Calculated properties

## Fe1 Ir3 in P4/mmm
vdW-DF-C09 results
DOS within ~0.4 eV of E_F: 1.079 states/eV per atom
max. atomic spin moment m_s: 2.234 Bohr magnetons

## Al2 P1 Sb1 in R3m, P = 1 GPa
TASK results
calculated E_gap: 1.09 eV

## Ir1 Li1 Si1 Zr1 in F-43m
PBEsol results
direction-averaged hole mass m_h (harmonic mean): 0.674 m₀
Voigt–Reuss–Hill shear modulus: 79.50 GPa
VRH-averaged elastic modulus E: 206.6 GPa
elastic stiffness coefficient c11: 244.2 GPa
elastic stiffness coefficient c12: 135.2 GPa

## Te1 Zn1
HLE17 results
calculated E_gap: 1.90 eV
experiment: band gap 2.39 eV (2 K)

## Si8 Ta1 W3 in Pmmm
r2SCAN results
heat of formation: -0.33 eV/atom

## Al1 Ca1 La1 Pt1 in R3m
PBEsol results
remark: without LO-TO splitting
ω_max(Γ): 317 cm⁻¹

## Ba3 O9 Sc4 in R-3
r2SCAN results
remark: doubtful: two programs disagree under PBEsol
unit cell dimension c: 23.82 Å
mean distance between the Ba site and its first-shell neighbors: 2.820 Å

## Al1 Au1 S2 in P2/c, under uniaxial strain of +1.5% in the [001] direction
N12 results
elastic strain energy: 1.344 meV per atom
uniaxial stress (tension positive): 1.755 GPa